Calculated properties

PBEsol gives N substituting for O (site 1 of 2) in NaCoNi2O6 (space group C2/m) (1 in 30) (remark: doubtful) a calculated largest energy gap near the Fermi level of 0.458 eV.
PBEsol gives a neutral vacancy on the Sc sublattice (site 7 of 7) in ordered Sc7Hf0.5Ti0.5 (space group Amm2, #38) (32-atom cell) a density of states within about 0.4 eV of the Fermi energy of 1.631 states/eV per atom.
r²SCAN gives Sr3ZnTaNbO9 (space group P3m1) a volume of 13.0 Å³ per atom.
TM predicts that Pt incorporated on the Ni sublattice in InNiBi (space group F-43m, #216) (1 in 8) (remark: doubtful: it includes the strain energy of another functional's geometry) has a substitution energy of -0.61 eV.
HSE06 predicts that a (110) slab of Pt5In2 (space group Cccm, #66) (11.9 Å film) (remark: doubtful: it includes the strain energy of another functional's geometry) has a γ_surf of 1.33 J/m^2.
PBEsol+D3(BJ) gives a sheet of In7GaSe5S3 (space group Pm) (1 layer) a hole conductivity effective mass (directional harmonic mean) of 4.015 m₀.
PBEsol predicts that a (100) slab of UIr2Si2 (space group P4/nmm, #129) (6.1 Å film) (remark: not the ground state) has an avg. NN distance r_NN of 2.478 Å, a vertical distance between the film's topmost and bottommost nuclei of 4.441 Å and a shortest interatomic distance of 2.296 Å.
Measurements on NiMn (P4/mmm) find a volume of 11.89 Å³/atom (diffraction). MEAM (force field) predicts that NiMn (space group P2/m) has a volume of 11.7 Å³ per atom.
HSE06 predicts that Ag2Hg6BiSbO12 (space group R-3) has a calculated band gap of 1.54 eV.
MACE-MPA-0+D3(BJ) (machine-learned potential) predicts that the (110) surface of B-Ta2O5 (space group C2/c) (9.1 Å film) has a γ_surf of 1.24 J/m^2.
PBEsol predicts that AuAlS2 (space group P42/m) has a hole conductivity effective mass (directional harmonic mean) of 0.749 m₀, a Voigt–Reuss–Hill shear modulus of 7.75 GPa, a modulus of elasticity (Hill average) of 19.25 GPa, a C11 of 15.08 GPa and a C12 of 3.05 GPa.
PET-OMAD-S (machine-learned potential) predicts that TiRh4Al5 (space group P4/mmm, #123) has a Voigt–Reuss–Hill shear modulus of 90.98 GPa, a modulus of elasticity (Hill average) of 230.4 GPa, a C11 of 283.2 GPa, a C12 of 103.0 GPa, a C13 of 120.1 GPa and a C33 of 228.4 GPa.
HSE06 predicts that Sb incorporated on the Sn sublattice in Zr6PdSn2 (space group P31m, #157) (1 in 6) has a substitution energy of -0.76 eV.
PBEsol+DMFT gives V3Se4 (space group C2/m) (remark: not the ground state) a largest persistent d-electron local moment in the paramagnet of 2.151 μB and a largest instantaneous d-shell magnetic moment of 2.577 μB.
r²SCAN gives Ga substituting for Al (site 1 of 2) in In5Al2Sb7 (space group Cm) (1 in 6) a substitution energy of 0.13 eV.
HSE06 predicts that a (110) slab of Sc5Co4Cu (space group P4/mmm, #123) (6.5 Å film) (remark: doubtful: it includes the strain energy of another functional's geometry) has a γ_surf of 1.92 J/m^2.
HSE06 predicts that TaPd7 (space group C2/m, #12) has a density of states within about 0.4 eV of the Fermi energy of 0.306 states/eV per atom.
HSE06 gives ordered ZnSn0.5Ge0.5P2 (space group I-4, #82) a volume of 21.4 Å³ per atom.
PBEsol+DMFT predicts that Li substituting for Pd in B2 MnPd (space group Pm-3m) (1 in 16) has a largest persistent d-electron local moment in the paramagnet of 3.899 μB and a largest instantaneous d-shell magnetic moment of 3.984 μB.
HISS predicts that a (110) slab of TiPd (space group P4/mmm, #123) (15.8 Å film) has a calculated band gap of 0.00 eV.
PBEsol predicts that Cl incorporated on the S sublattice in ordered Ti2CS0.5Se0.5 (space group P-6m2, #187) (1 in 4) has a density of states within about 0.4 eV of the Fermi energy of 0.343 states/eV per atom.
r²SCAN gives a (110) slab of TiNb4Mo5 (space group P4/mmm, #123) (6.8 Å film) a γ_surf of 2.69 J/m^2.
r²SCAN gives a (100) slab of SrNi5P2 (space group Immm, #71) (9.1 Å film) a density of states within about 0.2 eV of the Fermi energy of 0.654 states/eV per atom.
r2SCAN+D3(BJ) predicts that a neutral W vacancy (site 1 of 2) in W2TiVO8 (space group Imm2) (36-atom cell, from the pure elements) (remark: doubtful: it includes the strain energy of another functional's geometry) has a formation enthalpy of 0.15 eV.
r²SCAN gives a neutral V vacancy (6-fold site) in V3Ni4Si4 (space group Immm) (33-atom cell, from the pure elements) (remark: doubtful: it includes the strain energy of another functional's geometry) a formation enthalpy of 1.14 eV.
r²SCAN gives SrPt3 (space group R-3m, #166) a lattice parameter a of 5.486 Å and a c-axis lattice parameter of 26.61 Å.
r²SCAN gives P incorporated on the C sublattice in Ni6Zn2C (space group P4/mmm, #123) (1 in 4) (remark: doubtful) a density of states within about 0.4 eV of the Fermi energy of 0.632 states/eV per atom.
PBEsol predicts that FeCo3Ni12 (space group P4/mmm, #123) has an E_form of -0.01 eV/atom.
PBEsol gives a (001) slab of Au6Ag5In (space group Immm, #71) (6.1 Å film) a density of states within about 0.2 eV of the Fermi energy of 0.357 states/eV per atom.
LDA predicts that ordered W0.5Mo0.5 (space group R3, #146) has a density of states within about 0.4 eV of the Fermi energy of 0.559 states/eV per atom.
HSE06 predicts that a (010) slab of CuCd2GaS4 (space group Cm, #8) (3.9 Å film) has a γ_surf of 0.24 J/m^2.
HSEsol gives CsNiI3 (space group P63/mmc, #194) (remark: not the ground state) a largest on-site spin moment of 1.538 μB.